First-principles data

formula & space group & case & theory & cell volume per atom [Å3/atom] & experiment \\
\hline
AlFe₂Si₂ & P3̄m1 & - & HSE06 & 12.0 & - \\
Pb3Sn2SeTe4 & I4mm & at 1.5 GPa & optB86b-vdW & 31.5 & - \\
SnNiSrGe₂ & I4mm & - & HSE06 & 20.8 & - \\
GaPt₂Ca₂ & C2/m & - & PET-OMat-S (machine-learned potential) & 21.7 & - \\
Sb₂Se₂Te & R3m & - & LDA & 27.2 & volume 28.79 Å³/atom (diffraction) \\
Al₆AsN₅ & P31m & - & r²SCAN+rVV10 & 11.9 & - \\
open-framework Si (Si24) & Cmcm & +0.5% biaxial strain in the (010) plane & EDIP (force field) & 22.5 & unstrained Si (Fd-3m): volume 20.02 Å³/atom (298 K, diffraction) \\
Rh₂ZrSc & P4/mmm & - & LDA & 16.3 & - \\